First-principles data

Within r²SCAN+rVV10, MnAs4S7 [C2/m] is found to have an effective mass of electrons along the crystallographic b axis of 0.13 mₑ, an effective electron mass in the a direction of 0.31 mₑ and an electron effective mass perpendicular to the ab plane of 11 mₑ.
Within r2SCAN, Tm2Te4SO14 [P-1] is found to have a me* (15° from [101]) of 1.8 mₑ, an electron effective mass m* along a direction tilted 12° from the reciprocal axis b* of 2.3 mₑ and an electron effective mass at 19° from the normal to the bc plane of 6.0 mₑ.
Within r²SCAN+rVV10, Te (tellurium) [R-3m] is found to have an electron eff. mass (ab plane) of 0.11 mₑ and a me*[001] of 0.16 mₑ. In experiments on Te (P3121), the electron mass is 0.104 m_e (in the basal plane) and the electron mass is 0.07 m_e (along c).
Within r²SCAN+rVV10, C11H11ClN2O4 [P21] is found to have an effective mass of electrons along the crystallographic b axis of 0.95 mₑ.
Within r²SCAN+U+rVV10, FeI2 (iron(II) iodide) [C2/m] is found to have an electron effective mass me* at 3° from a of 1.5 mₑ, an effective mass of electrons along the crystallographic b axis of 1.8 mₑ and an electron effective mass me* at 3° from the (001) normal of 7.7 mₑ.
Within r2SCAN, Ca2BiIrO8 (calcium bismuth iridium oxide) [Cmmm] is found to have an effective mass of electrons along the crystallographic b axis of 2.3 mₑ, an effective electron mass in the a direction of 2.6 mₑ and a me*[001] of 4.1 mₑ.
Within r2SCAN, Ac2N2Te [C2/c] is found to have an electron effective mass along a direction 4° from [001] of 0.32 mₑ, an effective mass of electrons along the crystallographic b axis of 0.44 mₑ and an electron effective mass at 4° from the normal to the bc plane of 0.72 mₑ.
Within r2SCAN, Pb2P2O7 (lead pyrophosphate) [P-1] is found to have a me* at 20° from b of 0.63 mₑ, an electron effective mass me* at 32° from a of 1.2 mₑ and a me* (10° from [10−1]) of 1.7 mₑ.
K5PuO6 [C2/m] was studied in r2SCAN, where its me* (4° from [10−1]) equals 21 mₑ and its me* (2° from [101]) equals 30 mₑ.
Within r²SCAN+rVV10, BaHoAgSe3 (barium holmium silver selenide) [Cmcm] is found to have an effective electron mass in the a direction of 0.37 mₑ, an effective mass of electrons along the crystallographic b axis of 0.97 mₑ and a me*[001] of 1.0 mₑ.
K2Se2O5 [P1] was studied in r2SCAN, where its electron effective mass me* at 5° from a equals 1.1 mₑ, its me* at 7° from b equals 7.1 mₑ and its electron effective mass me* at 5° from the (001) normal equals 32 mₑ.
Within r²SCAN+rVV10, InAl4Se7 (indium aluminum selenide) [Pmn21] is found to have an effective electron mass in the a direction of 4.4 mₑ, a me*[001] of 13 mₑ and an effective mass of electrons along the crystallographic b axis of 13 mₑ.
Within r²SCAN+rVV10, C15H13ClN2O2S [P-1] is found to have an electron effective mass at 6° from the normal to the bc plane of 3.3 mₑ, an electron effective mass along a direction 8° from [001] of 11 mₑ and an electron effective mass m* along a direction tilted 7° from the reciprocal axis b* of 32 mₑ.
Within r²SCAN+rVV10, Rb2NaIrCl6 (rubidium sodium iridium chloride) [P-3m1] is found to have an electron eff. mass (ab plane) of 0.96 mₑ and a me*[001] of 10 mₑ.
Within r²SCAN+rVV10, Cs2TiBr4Cl2 [C2/m] is found to have an effective mass of electrons along the crystallographic b axis of 2.0 mₑ, an electron effective mass along a direction 9° from [001] of 9.9 mₑ and an electron effective mass at 9° from the normal to the bc plane of 14 mₑ.
CsVMoF6 (cesium vanadium molybdenum fluoride) [Imma] was studied in r²SCAN+U, where its effective mass of electrons along the crystallographic b axis equals 0.61 mₑ, its effective electron mass in the a direction equals 8.0 mₑ and its me*[001] equals 18 mₑ.
K2AgVCl6 (potassium silver vanadium chloride) [C2/m] was studied in r²SCAN+U+rVV10, where its effective mass of electrons along the crystallographic b axis equals 2.8 mₑ and its effective electron mass in the a direction equals 37 mₑ.
Within r2SCAN, AgTiF6 (silver titanium fluoride) [P-1] is found to have an electron effective mass me* at 35° from the (001) normal of 10 mₑ and an electron effective mass me* at 21° from a of 14 mₑ.
Within r²SCAN+rVV10, ZnGa2Te2S2 [C2] is found to have an effective electron mass in the a direction of 0.21 mₑ, an effective mass of electrons along the crystallographic b axis of 0.27 mₑ and an electron effective mass perpendicular to the ab plane of 0.34 mₑ.
AgCdGaF6 [P-31c] was studied in r2SCAN, where its electron eff. mass (ab plane) equals 0.48 mₑ and its me*[001] equals 0.54 mₑ.
Ba3ZnRu2O9 (barium zinc ruthenium oxide) [P-3m1] was studied in r2SCAN, where its electron eff. mass (ab plane) equals 2.4 mₑ and its me*[001] equals 5.9 mₑ.
Within r²SCAN+U+rVV10, V2WBr12 (vanadium tungsten bromide) [C2/m] is found to have an effective mass of electrons along the crystallographic b axis of 1.0 mₑ, an effective electron mass in the a direction of 1.1 mₑ and a me*[001] of 31 mₑ.
TlSrFeCl5 (thallium strontium iron chloride) [C2/c] was studied in r²SCAN+U+rVV10, where its me* (5° from [10−1]) equals 15 mₑ and its me* (11° from [101]) equals 44 mₑ.
Within r2SCAN, Am3NbO6 (americium niobium oxide) [P21/c] is found to have a me*[001] of 19 mₑ and an effective mass of electrons along the crystallographic b axis of 23 mₑ.
Cu2HgCl4 (copper mercury chloride) [P-42m] was studied in r2SCAN, where its electron eff. mass (ab plane) equals 0.35 mₑ and its me*[001] equals 0.42 mₑ.
CsHSO4 [P21/c] was studied in r2SCAN, where its electron effective mass me* at 6° from the (001) normal equals 0.48 mₑ, its effective mass of electrons along the crystallographic b axis equals 0.51 mₑ and its electron effective mass me* at 6° from a equals 0.52 mₑ.
Rb2OsCl6 (rubidium osmium chloride) [I4/mmm] was studied in r²SCAN+rVV10, where its electron eff. mass (ab plane) equals 19 mₑ and its me*[001] equals 12 mₑ.
Within r²SCAN+rVV10, Tl2PaU2Se6 [C2/m] is found to have an effective mass of electrons along the crystallographic b axis of 1.2 mₑ, an effective electron mass in the a direction of 1.6 mₑ and an electron effective mass perpendicular to the ab plane of 12 mₑ.
Within r²SCAN+rVV10, Rb2AgCl7 (rubidium silver chloride) [C2/m] is found to have a me*[001] of 0.61 mₑ and an effective mass of electrons along the crystallographic b axis of 0.65 mₑ.
Within r²SCAN+rVV10, Ba2Cu2S3 (barium copper sulfide) [C2/m] is found to have an electron effective mass me* at 18° from the (001) normal of 0.37 mₑ, an effective mass of electrons along the crystallographic b axis of 0.42 mₑ and an electron effective mass me* at 18° from a of 0.58 mₑ.
Within r²SCAN+rVV10, Rb2UTaS6 (rubidium uranium tantalum sulfide) [R-3m] is found to have an electron eff. mass (ab plane) of 4.8 mₑ.
Within r²SCAN+rVV10, Cs2TeBr4Cl2 [I4/mmm] is found to have an electron eff. mass (ab plane) of 0.42 mₑ and a me*[001] of 0.77 mₑ.